{"compound": "BeTe2Zn", "space_group": "No. 6", "system": "Pm order with 50% unlike pairs", "method": "TASK", "calculated band gap [eV]": 2.85}
{"compound": "ScCu2TaO6", "space_group": "R3", "method": "GGA-PBEsol", "remark": "doubtful", "shear sound speed (polycrystalline) [km/s]": 2.178, "ΘD (elastic) [K]": 332.7}
{"compound": "Fr3K2AgSbP", "space_group": "R3m", "method": "GGA-PBEsol", "calculated band gap [eV]": 0.73}
{"compound": "Ir2RhSe8", "space_group": "P-1", "method": "GGA-PBEsol", "density of states N(E) averaged over approximately EF ± 0.4 eV [states/eV per atom]": 0.352}
{"compound": "AgLaOSe", "space_group": "No. 129", "method": "DFT-LDA", "mean atomic volume [Å^3/atom]": 18.6}
{"compound": "L12 Ni3Sn", "system": "+0.5% biaxial strain in the (001) plane", "method": "GGA-PBEsol", "mean atomic volume [Å^3/atom]": 12.5, "lab value": "unstrained Ni3Sn (Pm-3m): volume 13.03 Å³/atom (diffraction)"}
{"compound": "BaBr6Te", "space_group": "No. 12", "method": "PET-MAD-S 1.6 (machine-learned potential)", "formation energy [eV per atom]": -1.30}
{"compound": "ClHNiO", "space_group": "No. 8", "system": "spins up-up-down", "method": "PBEsol+SOC", "net magnetization [μB/atom]": 0.17}
{"compound": "Fe2Sb3", "space_group": "No. 167", "system": "+1.5% biaxial strain in the (0001) plane", "method": "GGA-PBEsol", "density of states N(E) averaged over approximately EF ± 0.2 eV [states/eV per atom]": 0.770, "spin polarization near EF [%]": -25.85, "largest atomic spin magnetic moment [μ_B]": 0.542, "magneto-crystalline anisotropy energy per atom (positive values indicate an easy axis) [meV atom⁻¹]": 0.040, "Ku [MJ/m³]": 0.341, "M_orb for the most magnetic atomic species [μ_B]": 0.029}
{"compound": "AlIn3N5Sc", "space_group": "No. 44", "method": "DFT-LDA", "hole eff. mass (directional harmonic avg.) [m_0]": 0.722}
{"compound": "A15 Cr3Ir", "method": "optB88-vdW", "density of states N(E) averaged over approximately EF ± 0.2 eV [states/eV per atom]": 1.500}
{"compound": "CrMoCN", "space_group": "P3m1", "system": "+1% biaxial strain in the (0001) plane", "method": "GGA-PBEsol", "length of lattice vector a [Å]": 2.810, "c lattice constant [Å]": 5.375, "crystal density [g/cm³]": 7.862, "average nearest-neighbor distance [Å]": 2.075, "minimum first-shell coordination distance d_min of N [Å]": 2.057, "longest N–neighbour distance in the first coordination sphere [Å]": 2.162}